Within OFR2, cubic Sr<sub>2</sub>RuAlSe<sub>6</sub> in Fm-3m is found to have a magnetization M of 0.21 μ_B/atom.

Within LDA, rhombohedral Cd<sub>5</sub>Hg<sub>2</sub>Se<sub>2</sub>Te<sub>5</sub> in R3m is found to have a calculated band-gap energy of 0.00 eV.

Within Stillinger-Weber (force field), CdHg4S2Se3 in Imm2 is found to have a compression modulus of 57 GPa.

monoclinic Hf<sub>2</sub>TeOH<sub>2</sub>Br<sub>2</sub> in Pm was studied in HSE06+D3, where its density equals 7.131 g/cm³, its ⟨d<sub>NN</sub>⟩ equals 2.267 Å, its unit-cell edge length a equals 5.944 Å, its length of lattice vector b equals 3.486 Å, its length of lattice vector c equals 7.617 Å and its β (conventional cell) equals 102.3 °.

tetragonal BaSrIn<sub>2</sub>Al<sub>2</sub>Te<sub>8</sub> in P422 was studied in r2SCAN, where its G<sub>Hill</sub> equals 13.46 GPa, its E<sub>Hill</sub> equals 33.82 GPa, its elastic constant C<sub>11</sub> equals 35.96 GPa, its elastic constant C<sub>12</sub> equals 15.68 GPa and its elastic constant C<sub>13</sub> equals 12.22 GPa.

tetragonal bismuth oxybromide (-3% biaxial strain parallel to (001)) was studied in G0W0+BSE, where its reflectivity R(λ = 589 nm) equals 19.93 % and its index of refraction n for 589 nm light equals 2.613. Experiment gives BiOBr (layered BiOBr, P4/nmm) a refractive index of 2.2 (nanostructure, at 1550 nm, in the basal plane, spectral ellipsometry).

Within PBEsol, tetragonal Rb<sub>2</sub>SnH<sub>5</sub>F in I4mm is found to have a median ħω of optical transitions of 7.096 eV.

Within rMS-RPBEl, monoclinic Pb<sub>2</sub>CdZnSe<sub>4</sub> in Pm (at a pressure of 2 GPa) is found to have a calculated band-gap energy of 1.16 eV.

Within PBEsol, chromium gallium carbide MAX phase (uniaxial strain ∥ [0001]: +3%) is found to have a density of states within about 0.2 eV of the Fermi energy of 0.814 states/eV per atom, a strain energy per atom of 8.181 meV per atom and a uniaxial stress σ (positive in tension) of 8.247 GPa.

Within r2SCAN, tetragonal Hf<sub>3</sub>GeO<sub>8</sub> in I-42m is found to have a calculated smallest valence-to-conduction band gap at the same k-point of 5.392 eV.

Within PET-OMat-S (machine-learned potential), orthorhombic FePd<sub>2</sub>PtNi<sub>4</sub> in Pmmm (remark: without LO-TO splitting) is found to have a highest phonon wavenumber at q = 0 (without LO–TO splitting) of 252 1/cm.

tetragonal OsPt<sub>6</sub>Ni in P4/mmm was studied in HSE06, where its calculated band-gap energy equals 0.00 eV.

Within r2SCAN, tetragonal Hf<sub>2</sub>Ru<sub>3</sub>N<sub>5</sub> in I4/mmm (in the Hf<sub>2</sub>Ti<sub>3</sub>N<sub>5</sub> lattice) is found to have a density of states within about 0.2 eV of the Fermi energy of 0.414 states/eV per atom, an electron spin polarization in an energy window around E<sub>F</sub> of -40.27 % and a largest atomic spin magnetic moment of 1.166 Bohr magnetons.

Within HSE06, coesite (silica) (-1.6% biaxial strain parallel to (010)) is found to have a volume of 11.3 Å^3/atom. When unstrained SiO2 (C2/c) is measured, the volume is 11.39 Å³/atom (diffraction).

MgAg2GeSe4 in Aem2 was studied in PBEsol, where its calculated band-gap energy equals 0.00 eV.

Mn3Pb3Se5Te in P3m1 was studied in PBEsol, where its calculated band-gap energy equals 0.00 eV.

monoclinic Cd<sub>5</sub>ZnS<sub>3</sub>Te<sub>3</sub> in Cm was studied in TPSSh, where its calculated band-gap energy equals 1.41 eV.

Within PBEsol+DMFT, Fe3As in Pm-3n is found to have a largest local d moment surviving at long times in the paramagnet of 1.606 Bohr magnetons, a max. instantaneous d moment of 2.245 Bohr magnetons and a quasiparticle mass enhancement factor m*/m<sub>b</sub> of 3.731.

tetragonal GdCoPb<sub>5</sub> in P4/mmm (+1% biaxial strain parallel to (001)) was studied in r2SCAN, where its magnetization M equals 1.20 μ_B/atom.

orthorhombic Ti<sub>3</sub>Sn<sub>5</sub> in Pmmm (in the Ti<sub>3</sub>In<sub>5</sub> lattice) was studied in PBEsol, where its density of states within about 0.2 eV of the Fermi energy equals 0.866 states/eV per atom.

Within MS-B86bl, tetragonal LuCu<sub>2</sub>GeP in I4mm is found to have a calculated band-gap energy of 0.00 eV.

cubic Sc<sub>3</sub>Cu in Pm-3m was studied in r2SCAN, where its average band velocity magnitude at E<sub>F</sub> equals 1.289 10⁵ m/s.

Within PBEsol+DMFT, stannite-type CuMn<sub>2</sub>InSe<sub>4</sub> (uniaxial strain ∥ [110]: +0.5%) is found to have a largest local d moment surviving at long times in the paramagnet of 4.810 Bohr magnetons and a max. instantaneous d moment of 4.830 Bohr magnetons.

tetragonal MgTi<sub>2</sub>Ga in I-4m2 was studied in MACE-MPA-0 (machine-learned potential), where its elastic constant C<sub>44</sub> equals 47.63 GPa and its ν (Hill average) equals 0.334.

Within SevenNet-0+D3(BJ) (machine-learned potential), monoclinic sulfur trioxide (SO<sub>3</sub>) in P2<sub>1</sub>/c (uniaxial strain ∥ [001]: +2%) is found to have a volume of 13.7 Å^3/atom. Experiment gives unstrained SO3 (P21/c) a volume of 13.78 Å³/atom (diffraction).

trigonal FePtPd<sub>2</sub> in P3m1 was studied in SevenNet-l3i5 (machine-learned potential), where its elastic constant C<sub>44</sub> equals 29.77 GPa, its ν (Hill average) equals 0.370, its longitudinal sound velocity v<sub>l</sub> (polycrystalline) equals 4.362 km/s, its polycrystalline transverse sound velocity equals 1.979 km/s and its Debye temperature from elastic wave velocities equals 271.7 K.

orthorhombic NiAg in Pmma was studied in MACE-MPA-0 (machine-learned potential), where its frequency of the lowest Γ-point optical mode (negative values denote imaginary frequencies) equals 67.06 1/cm.

Within HSE06, ReSn2S2Se4 in P3m1, No. 156 (remark: doubtful: it includes the strain energy of another functional's geometry) is found to have an E<sub>form</sub> of -0.02 eV atom⁻¹.

Within r2SCAN, monoclinic CoPdAu<sub>2</sub>Sn<sub>4</sub> in C2/m (-1.6% biaxial strain parallel to (100)) is found to have a calculated band-gap energy of 0.00 eV.

Within r2SCAN, Rh3Al in Pmmn (on the lattice of Cu3Al) is found to have a density of states within about 0.2 eV of the Fermi energy of 0.704 states/eV per atom.

Within MACE-MPA-0 (machine-learned potential), trigonal MgLaNi<sub>2</sub>In<sub>2</sub> in P-3m1 is found to have an elastic constant C<sub>44</sub> of 28.22 GPa, a ν (Hill average) of 0.314, a longitudinal sound velocity v<sub>l</sub> (polycrystalline) of 3.877 km/s, a polycrystalline transverse sound velocity of 2.018 km/s and a Debye temperature from elastic wave velocities of 243.5 K.

rhombohedral CoNi<sub>4</sub> in R-3m was studied in PBEsol, where its unit-cell edge length a equals 2.446 Å, its length of lattice vector c equals 30.02 Å, its density equals 9.406 g/cm³, its ⟨d<sub>NN</sub>⟩ equals 2.442 Å, its minimum first-shell distance around Co equals 2.439 Å and its longest Co–X distance (X = first-shell neighbor) equals 2.446 Å.